Simulation summary

[r2SCAN+D3(BJ)] monoclinic Hf3TiS2Se6 (C2/m): cell parameter a = 13.78 Å, length of lattice vector b = 3.667 Å, c-axis lattice parameter = 12.70 Å, ρ = 6.546 g/cm³, mean NN distance = 2.572 Å, β (conventional cell) = 117.6 deg
[GGA-PBEsol] monoclinic CMn2 (C2/m), spins up-down-up-down: cell parameter a = 4.820 Å, length of lattice vector b = 2.764 Å, c-axis lattice parameter = 4.250 Å, ρ = 7.152 g/cm³, mean NN distance = 1.918 Å
[r2SCAN+rVV10] hexagonal V2MoSe6 (P-6m2): cell parameter a = 3.326 Å, c-axis lattice parameter = 19.98 Å, ρ = 5.828 g/cm³, mean NN distance = 2.506 Å, minimum first-shell distance around Se = 2.491 Å, maximum first-shell Se–neighbour separation r_max = 2.534 Å
[HSE06+D3] orthorhombic C4H5NO3 (P2_12_12_1), at 1 GPa: cell parameter a = 5.315 Å, length of lattice vector b = 7.037 Å, c-axis lattice parameter = 12.05 Å, ρ = 1.696 g/cm³, mean NN distance = 1.135 Å, minimum first-shell distance around H = 1.004 Å [experiment: C4H5NO3 (P212121): a = 7.276, b = 7.67, c = 8.947 Å (295 K, diffraction, on the paper's own axes)]
[r2SCAN meta-GGA] trigonal AuAgPd2In2 (P3m1), +3% biaxial strain in the (0001) plane: cell parameter a = 4.741 Å, c-axis lattice parameter = 5.608 Å, ρ = 11.37 g/cm³, mean NN distance = 2.782 Å, minimum first-shell distance around Pd = 2.777 Å, maximum first-shell Pd–neighbour separation r_max = 3.397 Å
[r2SCAN meta-GGA] orthorhombic Sr4Pd8Bi3Sb (Fmm2), +3% biaxial strain in the (010) plane: cell parameter a = 9.811 Å, length of lattice vector b = 13.95 Å, c-axis lattice parameter = 11.76 Å, ρ = 8.050 g/cm³, mean NN distance = 2.825 Å, minimum first-shell distance around Sb = 2.672 Å
[r2SCAN meta-GGA] tetragonal Zr3Au2In (P4/mmm): cell parameter a = 3.142 Å, c-axis lattice parameter = 12.37 Å, ρ = 10.64 g/cm³, mean NN distance = 3.000 Å, minimum first-shell distance around Au = 2.967 Å, maximum first-shell Au–neighbour separation r_max = 3.142 Å
[GGA-PBEsol] monoclinic Sc2ZnSnN4 (Pm): cell parameter a = 5.304 Å, length of lattice vector b = 3.463 Å, c-axis lattice parameter = 6.010 Å, ρ = 4.964 g/cm³, mean NN distance = 2.051 Å, β (conventional cell) = 90.06 deg
[r2SCAN meta-GGA] orthorhombic Mo4Co3Ir (Pmm2), at 2 GPa: cell parameter a = 4.291 Å, length of lattice vector b = 5.299 Å, c-axis lattice parameter = 4.644 Å, ρ = 11.84 g/cm³, mean NN distance = 2.603 Å, minimum first-shell distance around Mo = 2.585 Å
[GGA-PBEsol] hexagonal FeAl5 (P-62m), spins ferromagnetic: cell parameter a = 4.713 Å, c-axis lattice parameter = 4.420 Å, ρ = 3.725 g/cm³, mean NN distance = 2.638 Å
[r2SCAN meta-GGA] orthorhombic Zr3Co4Si4 (Immm): cell parameter a = 3.772 Å, length of lattice vector b = 6.426 Å, c-axis lattice parameter = 12.66 Å, ρ = 6.731 g/cm³, mean NN distance = 2.441 Å, minimum first-shell distance around Si = 2.333 Å
[r2SCAN meta-GGA] hexagonal Mo2AlN (P6_3/mmc): cell parameter a = 2.833 Å, c-axis lattice parameter = 14.67 Å, ρ = 7.585 g/cm³, mean NN distance = 2.318 Å, minimum first-shell distance around N = 2.162 Å, maximum first-shell N–neighbour separation r_max = 2.162 Å
[GGA-PBEsol] In3GaAs2Sb2 (Pm): cell parameter a = 7.600 Å, length of lattice vector b = 4.382 Å, c-axis lattice parameter = 7.636 Å, ρ = 5.592 g/cm³, mean NN distance = 2.634 Å, β (conventional cell) = 109.4 deg
[rVV10] triclinic BiSe2 (P-1), at 3 GPa: cell parameter a = 4.061 Å, length of lattice vector b = 5.719 Å, c-axis lattice parameter = 7.803 Å, ρ = 7.309 g/cm³, mean NN distance = 2.653 Å, minimum first-shell distance around Bi = 2.755 Å
[GGA-PBEsol] monoclinic ZrTi2V6 (C2/m), at 5 GPa: cell parameter a = 9.239 Å, length of lattice vector b = 4.314 Å, c-axis lattice parameter = 6.628 Å, ρ = 6.412 g/cm³, mean NN distance = 2.511 Å, minimum first-shell distance around Ti = 2.527 Å
[GGA-PBEsol] Mn2FeAl3 (P4/mmm), -2% biaxial strain in the (001) plane: cell parameter a = 2.787 Å, c-axis lattice parameter = 9.274 Å, ρ = 5.686 g/cm³, mean NN distance = 2.481 Å, minimum first-shell distance around Al = 2.422 Å, maximum first-shell Al–neighbour separation r_max = 3.230 Å